Task: estimate the r2SCAN+D3(BJ) result for Mg2Zn4S3Se3 in P2/m.
Answer: calculated smallest direct gap 0.621 eV

Q: What does SevenNet-0 (machine-learned potential) give for TaHf2ZrN4 in #10?
A: The formation energy is -1.6 eV per atom.

Q: What does MACE-MPA-0 (machine-learned potential) give for ordered Hf0.75Ti0.25P in #156 (P = 2.5 GPa)?
A: The lowest optical phonon at the zone centre (negative if imaginary) is 78.67 cm⁻¹.

In experiments on Cd3Zr (P4/mmm), the volume is 20.99 Å³/atom (diffraction).
Q: What does PET-OMat-S (machine-learned potential) give for Cd3Zr in P4/mmm?
A: The volume is 22 Å³ per atom.

Q: What does EAM (force field) give for AuFe4Ti in #216?
A: The shear modulus (Hill average) is 78.42 GPa, the Young's modulus (Hill average) is 206.9 GPa, the elastic constant C11 is 280.5 GPa, the elastic constant C12 is 145.8 GPa, the elastic constant C44 is 86.79 GPa and the Poisson's ratio (Hill average) is 0.319.

Task: estimate the r2SCAN-L result for ordered Hf0.5Ti1.5Zn in #164 (remark: doubtful: it includes the strain energy of another functional's geometry).
Answer: formation energy -0.1 eV per atom

Q: What does MACE-MPA-0 (machine-learned potential) give for MnS2 (manganese disulfide) in #205?
A: The volume is 14 Å³ per atom.

Task: estimate the r2SCAN meta-GGA result for EuGe2-type barium disilicide (biaxially strained by +1.5% in the (0001) plane, cell otherwise fixed).
Answer: mean distance to the nearest neighbour 2.763 Å, shortest distance from Ba to its first shell of neighbours 3.336 Å and longest distance from Ba to its first shell of neighbours 3.336 Å

Q: What does DFT (PBEsol) give for InZn2Mg3 in #123?
A: The resistivity times mean free path, ρλ (along c) is 7.456 10⁻¹⁶ Ω m².

Task: estimate the vdW-DF3-opt2 result for PNO in #9.
Answer: volume 12 Å³ per atom

Task: estimate the DFT (PBEsol) result for SnAuMg4 in #97.
Answer: lowest optical phonon at the zone centre (negative if imaginary) 67.65 cm⁻¹

Task: estimate the HSE06 hybrid DFT result for Ga2AgW in #123 (remark: without LO-TO splitting).
Answer: highest zone-center phonon frequency 216 cm⁻¹

Q: What does r2SCAN+SOC give for LuAcNa2S4 in #10?
A: The volume is 25 Å³ per atom.

Q: What does TM give for La2SH4 in #166?
A: The formation energy is -1.2 eV per atom.

Task: estimate the DFT (PBEsol) result for CaTl2I4 in C2/m.
Answer: lowest optical phonon at the zone centre (negative if imaginary) 23.19 cm⁻¹ and long-wavelength refractive index (mean over directions) 2.229

Q: What does r2SCAN meta-GGA give for ordered Ba0.5Ca1.5Ag in #99?
A: The volume is 34 Å³ per atom.

Task: estimate the DFT (PBEsol) result for ordered CsO4I0.5Br0.5 in #119 (+1.5% (001) biaxial strain).
Answer: volume 21 Å³ per atom

In the lab, Ru3Nb (phase not stated) shows a band gap of 0 eV (a metal, no gap).
Q: What does DFT-LDA give for Ru3Nb in #166?
A: The calculated band gap is 0.0 eV.

Q: What does r2SCAN meta-GGA give for Zn2CdCaS4 in #38 (-0.75% strain applied along the [100] axis)?
A: The longest distance from Zn to its first shell of neighbours is 2.408 Å and the mean transverse strain is 0.223 %.

Q: What does r2SCAN meta-GGA give for NbFr2SeCl5 in #107 (+1.5% strain applied along the [001] axis)?
A: The calculated band gap is 1.9 eV.

Q: What does HSEsol give for MgSrK2P2 in #115?
A: The calculated smallest direct gap is 2.011 eV.

Q: What does r2SCAN meta-GGA give for In2Sc4CN in #164?
A: The resistivity at 300 K is 28 μΩ cm.

Task: estimate the HSE06 hybrid DFT result for ordered RbNa0.5Li0.5Te in #115.
Answer: calculated smallest direct gap 3.062 eV

Q: What does HSE06 hybrid DFT give for Al5NiY3 in #189?
A: The elastic constant C33 is 146.2 GPa, the elastic constant C44 is 91.60 GPa, the Poisson's ratio (Hill average) is 0.193, the longitudinal speed of sound in a polycrystal is 6.423 km/s, the transverse speed of sound in a polycrystal is 3.964 km/s and the elastic Debye temperature is 479.4 K.

Q: What does HSE03 give for Pt8Co in #139 (biaxially strained by +1.5% in the (001) plane, cell otherwise fixed)?
A: The calculated band gap is 0.0 eV.

Task: estimate the r2SCAN meta-GGA result for WYN3 in #161.
Answer: calculated band gap 1.9 eV

Q: What does rev-vdW-DF2 give for SiP (silicon phosphide) in #164?
A: The energy relative to the R-3m structure is 4.81 meV/atom.

Q: What does PET-OMat-S (machine-learned potential) give for InGa5Sb6 in P3m1 (-3% biaxial strain in the (10-10) plane)?
A: The energy relative to the unstrained cell is 15.73 meV/atom and the mean in-plane stress, positive in tension is -2.779 GPa.

Q: What does DFT (PBEsol) give for Ag2InLi3At6 in #157 (remark: doubtful)?
A: The mean electron effective mass is 0.42 electron masses.

Task: estimate the DFT-LDA result for PtPdMg2Ca in #63.
Answer: density of states within about 0.4 eV of the Fermi level 0.358 states/eV per atom

Task: estimate the DFT-LDA result for Mg2Si (magnesium silicide) in #225 (-1.2% strain applied along the [001] axis).
Answer: energy relative to the unstrained cell 1.118 meV/atom and uniaxial stress, positive in tension -1.451 GPa

Task: estimate the r2SCAN+rVV10 result for ScGeTe3 in #162.
Answer: mean electron effective mass 0.50 electron masses